Calculated properties

Compound	Space group	System	experiment	Theory	Remark	Result
B35 iron germanide	-	-	FeGe (cubic B20, P213): highest zone-centre phonon = 290 cm⁻¹ (single crystal, far-infrared reflectivity)	r²SCAN	without LO-TO splitting	ω_max(Γ) 300 1/cm
Ca1 Mo1 N2	P63/mmc, hexagonal	-	-	PBEsol+U	-	cell volume per atom 11 Å³/atom
Cd5 S1 Se5 Zn1	R3, rhombohedral	(0001)-plane biaxial strain: +0.5%	-	GGA-PBEsol	-	cell volume per atom 27 Å³/atom
AuGaS2	I-42d	on the lattice of AgGaS2	-	HSE06	-	frequency of the lowest Γ-point optical mode (negative values denote imaginary frequencies) -40.90 1/cm
Si4 Ti1 W5	P4/mmm, tetragonal	-	-	GGA-PBEsol	-	density of states within about 0.2 eV of the Fermi energy 0.774 states/eV per atom
BaAu2P4	Immm	on the lattice of BaNi2P4	-	HSE06	-	density of states within about 0.2 eV of the Fermi energy 0.247 states/eV per atom
Hf1 In1 Pt2	P4/mmm, tetragonal	-	-	SOGGA	without LO-TO splitting	ω_max(Γ) 173 1/cm
Ba2CuO2F	R-3m	+1% biaxial strain in the (0001) plane	-	r2SCAN+D3(BJ)-ATM	-	frequency of the lowest Γ-point optical mode (negative values denote imaginary frequencies) 53.40 1/cm; average electronic part of the relative permittivity 3.523; isotropically averaged refractive index n(λ → ∞) 1.877; birefringence Δn (ne − no) -0.128
Mg1 Pb2 S1 Se2	Imm2, orthorhombic	-	-	vdW-DF	-	cell volume per atom 28 Å³/atom
Cu1 Nb2 Sb3	P-4m2, tetragonal	-1.5% axial strain in the [001] direction	-	GGA-PBEsol	-	density of states within about 0.2 eV of the Fermi energy 0.543 states/eV per atom; E_strain 2.538 meV per atom; uniaxial stress σ (positive in tension) -2.948 GPa
Ga4 Hg1 Sb4 Te1	R3m, rhombohedral	uniaxial ε_[11-20] = +2%, ε⊥ = 0	-	HSE06	-	calculated energy gap 0.3 eV
Ag3 Se4 Ta1	P-43m, cubic	-	-	r²SCAN	without LO-TO splitting	ω_max(Γ) 251 1/cm